Computed values

When MoSnS₄ (P-4m2) is calculated with DFT (PBEsol), the ΔEf is -0.2 eV/atom. When SiGe (Pmma) (-2.4% uniaxial strain along [001], other dimensions held) is calculated with DFT (PBE) (remark: without LO-TO splitting), the ω_max(Γ) is 480 cm^-1. Experiment gives Si0.5Ge0.5 (diamond-type random alloy, Fd-3m) a highest zone-centre phonon of 490 cm⁻¹ (film, 300 K, Raman scattering). When KBiTi₂O₆ (Fm-3m) (under an applied pressure of 4 GPa) is calculated with DFT (PBE) (remark: doubtful), the hole conductivity effective mass (directional harmonic mean) is 1.423 m_e. We ran PBE+D3 on CdCu (P4mm) and found that its D(E) averaged from about 0.2 eV below to about 0.2 eV above EF is 0.285 states/eV per atom. We ran DFT (PBE) on VCrO₃ (R32) (remark: not the ground state) and found that its theoretical Eg is 0.0 eV. When hexagonal Mn₅Si₃ (P6₃/mcm) is calculated with WC (remark: doubtful: it includes the strain energy of another functional's geometry), the ΔEf is -0.4 eV/atom. Experiment gives it a formation enthalpy of -231 kJ/mol (298 K). We ran PET-OMat-S (machine-learned potential) on SnGeC₃ (R3m) and found that its ΔEf is 1.0 eV/atom. When P₂TeO₈ (C2/m) is calculated with PBE+D3(BJ), the shortest Te nearest-neighbor distance is 1.778 Å. When HfTi3CN (Amm2) (-3% uniaxial strain along [100]) is calculated with DFT (PBEsol), the D(E) averaged from about 0.2 eV below to about 0.2 eV above EF is 0.567 states/eV per atom, the strain energy is 14.59 meV atom⁻¹ and the axial stress under uniaxial loading (tensile positive) is -11.69 GPa. We ran DFT (LDA) on hexagonal MnPtGa (P63/mmc) and found that its total magnetic moment per atom is 1.1 μB per atom. Measurements on MnPtGa (P63/mmc) find a saturation moment per atom of 0.8767 μB (Ni2In type, powder, 4 K, VSM magnetometry). We ran DFT (PBE) on BiAsCr₂O₆ (R3) and found that its total magnetic moment per atom is 0.6 μB per atom. We ran DFT (PBE) on SiIn (P6₃mc) and found that its D(E) averaged from about 0.2 eV below to about 0.2 eV above EF is 0.518 states/eV per atom, its mean carrier speed at the Fermi energy is 7.258 10⁵ m/s and its ΔE relative to I-4m2 is 56.09 meV atom⁻¹. When Zr2Ti3N5 (C2/m) is calculated with SevenNet-l3i5 (machine-learned potential) (remark: without LO-TO splitting), the ω_max(Γ) is 575 cm^-1. When Ga₆N₅P (Cm) (+2% (001) biaxial strain) is calculated with DFT (PBE), the strain energy is 8.616 meV atom⁻¹ and the average in-plane stress (σxx + σyy)/2 (tensile > 0) is 5.210 GPa. When LiBiCr₄O₈ (Imm2) is calculated with DFT (PBEsol), the theoretical min. direct gap is 1.251 eV. When CdMgSSe (P3m1) (+1.5% (11-20) biaxial strain) is calculated with MACE-MPA-0 (machine-learned potential), the mean atomic volume is 27 Å3/atom.